First-principles data

The (001) surface of In (P4₁32) (4.0 Å film) was studied in DFT (r2SCAN), where its vacuum work function equals 4.19 eV. As measured, In (I4/mmm) has a work function of 4.12 eV. Within hybrid DFT (HSE06), Ti substituting for Cu in CuInTe2 (I-42d) (1 in 8) (remark: doubtful: the moment doesn't fit the electron count, so bands are partly filled on this k-mesh) is found to have a calculated widest gap in the density of states around E_F of 0.951 eV, a calculated E_LUMO − E_HOMO of 0.000 eV, a net μ_spin per cell of 2 μB and a largest atomic spin magnetic moment of 1.543 μB. When undoped CuInTe2 (chalcopyrite, I-42d) is measured, the band gap is 1.01 eV. Ag₃Au₂Y₃ (P6̄2m) was studied in PET-OMat-S (machine-learned potential), where its formation enthalpy equals -0.58 eV/atom. ReGe₅N₆O₃ (P1) (close pair) was studied in hybrid DFT (HSE06), where its calculated widest gap in the density of states around E_F equals 1.665 eV, its calculated E_LUMO − E_HOMO equals 1.665 eV and its pair binding energy (negative = bound) equals -0.968 eV. A Hf-on-Sc substitution (Hf_Sc) in ZnAgSc₂ (P4/mmm) (1 in 16) was studied in hybrid DFT (HSE06), where its near-Fermi-level density of states (DOS, window half-width ≈ 0.4 eV) equals 0.557 states/eV per atom. A neutral Pd vacancy (V_Pd) in InAgPd₂Sc₄ (R3̄m) (32-atom cell) was studied in vdW-DF2, where its near-Fermi-level density of states (DOS, window half-width ≈ 0.4 eV) equals 0.969 states/eV per atom. The (101̄0) surface of HfCaN₂ (R3̄m) (9.4 Å film) was studied in DFT (r2SCAN), where its avg. NN distance r_NN equals 2.127 angstrom, its slab thickness between the outermost nuclei equals 8.506 angstrom and its minimum atomic pair distance r_min equals 1.949 angstrom. Within DFT (r2SCAN), CdCu₂GeSe₂S₂ (Fmm2) is found to have an electron effective mass of 0.10 m_0. The (010) surface of PdHfSi (P2₁/m) (5.8 Å film) was studied in DFT (PBEsol), where its near-Fermi-level density of states (DOS, window half-width ≈ 0.2 eV) equals 0.584 states/eV per atom. Within DFT (PBEsol), Pt₁₂CuMnTa₂ (I4/mmm) is found to have a near-Fermi-level density of states (DOS, window half-width ≈ 0.4 eV) of 0.619 states/eV per atom, a spin polarisation of the electronic states near the Fermi level of 11.47 %, a largest atomic spin magnetic moment of 3.851 μB and an excess enthalpy over a mechanical mixture of P4/mmm TaMnPt₆ and P4/mmm TaCuPt₆ of 0.562 meV per atom. Within EAM (force field), Al₂CuNiCo (P3m1) is found to have a lowest optical phonon frequency at Γ (imaginary shown as negative) of 113.4 cm-1. Within vdW-DF-cx, the (001) surface of Ca4In2O (I41/amd) (13.7 Å film) is found to have a near-Fermi-level density of states (DOS, window half-width ≈ 0.2 eV) of 0.752 states/eV per atom. Within DFT (r2SCAN), a neutral Li-on-Nb antisite defect (Li_Nb) in NbLiTe₂ (P6₃/mmc) (32-atom cell, from the pure elements) (remark: doubtful: it includes the strain energy of another functional's geometry) is found to have a formation enthalpy of 1.18 eV. Al₃Co₃Si (R3̄m) was studied in DFT (PBEsol), where its lattice parameter a equals 7.806 angstrom and its c lattice constant equals 4.903 angstrom. CuAgLiPS₄ (Aem2) was studied in SCAN+rVV10 (remark: doubtful: it includes the strain energy of another functional's geometry), where its excess enthalpy over a mechanical mixture of Aem2 Ag₂CuPS₄ and Aem2 Li₂CuPS₄ equals 4.061 meV per atom. A two-dimensional (2D) nanosheet of WSSe (Pm) (4 layers) was studied in rev-vdW-DF2, where its calculated E_gap equals 1.04 eV. Measurements on WSSe (P3m1) find an optical gap of 1.84 eV (film, 1 layer, photoluminescence band centre).